Computed values

## V2O5 (No. 59), (010) surface plane, thickness t = 11.6 Å
DFT (LDA) results
mean distance to the nearest neighbour: 1.687 Å
distance between the film's outermost nuclei: 10.10 Å
shortest distance between two atoms: 1.587 Å

## SnSi2 (No. 141), (101) surface plane, H-capped slab of thickness 8.0 Å
AM05 results
electron affinity: 3.5 eV

## AlGa3N2As2 (No. 35), neutral V_Ga defect (site 2 of 2), supercell of 32 atoms
RPBE results
remark: doubtful
density of states within about 0.4 eV of the Fermi level: 0.175 states/eV per atom

## AlInPSb (No. 160), (11-20) surface plane, thickness t = 6.4 Å
revTPSS results
electron affinity: 4.7 eV

## Ir3Nb, film, in (111) orientation,, ~9 Å thick, outermost Ir replaced by Ni
DFT-PBE results
calculated band gap: 0.0 eV

## WNbS2Te2 (No. 187), neutral W_Te defect, supercell of 24 atoms
r²SCAN+rVV10 results
density of states within about 0.4 eV of the Fermi level: 0.323 states/eV per atom

## Sn5GeSi4 (Cm)
DFT-PBEsol results
density of states within about 0.4 eV of the Fermi level: 0.189 states/eV per atom

## HfSiC2 (R3m)
PET-MAD-S 1.6 (machine-learned potential) results
volume: 13 Å³ per atom

## rhombohedral Bi2Se3, nanosheet, 1L
r²SCAN+rVV10 results
ionization energy: 6.2 eV

## Sn6CuAu2Pd3 (No. 164)
DFT-PBE results
lattice constant a: 4.191 Å
lattice constant c: 16.86 Å

## Cd2ZnMg3Te6 (No. 8)
WC results
electron effective mass: 0.11 electron masses

## Cu2InAlO4 (P-3m1), (10-10) surface, 13.3 Å film
HSEsol results
calculated smallest direct gap: 2.122 eV

## ZnK4P2 (No. 166), Eu_K defect (10-fold site), 1-in-16 replacement
PW91+U results
remark: doubtful
net spin moment of the cell: 7 μB
largest spin moment on one atom: 6.754 μB

## AlGa2P3 (No. 119)
GLLB-SC results
calculated band gap: 2.7 eV

## B1 PbSe, (110) surface plane, thickness t = 8.8 Å
DFT-HSE06 results
electron affinity: 3.3 eV
experiment: PbSe (Fm-3m): electron affinity = 4.2 eV

## CuLa3GeSe7 (No. 173), Sb_Se defect (site 1 of 3), 1-in-14 replacement
PET-OMat-S (machine-learned potential) results
substitution energy: 2.4 eV

## α-Ga2O3 (R-3c)
SevenNet-0 (machine-learned potential) results
volume: 10 Å³ per atom
experiment: Ga2O3 (C2/m): volume = 10.44 Å³/atom (273 K, diffraction)

## Ge3Si2C (No. 8)
DFT-PBEsol results
shortest distance between two atoms: 1.900 Å

## beta-Ge3N4, Al_Ge defect, Al doping level: 8.33%
DFT-PBEsol results
remark: doubtful
net spin moment of the cell: 0.278 μB
largest spin moment on one atom: 0.149 μB

## In3Ga2AlN6 (P3m1), Zn substituting for In (site 3 of 3), 1 in 9
PET-OMat-S (machine-learned potential) results
substitution energy: 0.6 eV

## InGaAl2O6 (R3), neutral In vacancy, 40-atom cell, from the pure elements
MACE-MPA-0 (machine-learned potential) results
formation energy: 7.2 eV

## NiHfSi2 (No. 31), (100) surface plane, thickness t = 7.7 Å
DFT-PBE results
mean distance to the nearest neighbour: 2.432 Å
distance between the film's outermost nuclei: 6.080 Å
shortest distance between two atoms: 2.307 Å

## VMoS3Se (No. 156), P_Se defect, 1-in-4 replacement
PBE+D3(BJ) results
density of states within about 0.4 eV of the Fermi level: 0.465 states/eV per atom
spin polarisation near the Fermi level: -21.26 %
largest spin moment on one atom: 0.704 μB

## monoclinic NaOH (No. 11), (010) surface plane, thickness t = 5.1 Å
DFT-PBEsol results
ionization energy: 4.2 eV

## MnSrSbF (No. 129), Fe_Mn defect, 1-in-8 replacement
DFT-PBEsol results
net spin moment of the cell: 0.999 μB
largest spin moment on one atom: 3.465 μB

## Al3InP4 (P-43m)
GFN1-xTB (tight binding) results
volume: 23 Å³ per atom

## AlGaPt10P2 (No. 47)
DFT-PBEsol results
lattice constant a: 3.897 Å
lattice constant b: 6.822 Å
lattice constant c: 7.802 Å

## GeBi2Te4, nanosheet, +1% in-plane biaxial strain
DFT-HSE06 results
remark: doubtful
ionization energy: 5.5 eV

## GaAl2B3N3P3 (No. 157)
PBE0@PBE results
calculated band gap: 2.5 eV

## TaNbS2Te2, sheet
DFT-PBE results
lattice constant a: 3.453 Å
lattice constant b: 6.028 Å
mean distance to the nearest neighbour: 2.572 Å
height between the outermost atoms: 4.019 Å
mean distance from S to its 3 nearest neighbours: 2.455 Å

## CdZnLi4Cl8 (No. 216)
SevenNet-l3i5 (machine-learned potential) results
transverse speed of sound in a polycrystal: 2.041 km/s
elastic Debye temperature: 244.8 K

## Ti3Ta3C4Si2 (P3m1), neutral Ta vacancy (site 1 of 3), 48-atom cell, from the pure elements
DFT-PBE results
formation energy: 2.6 eV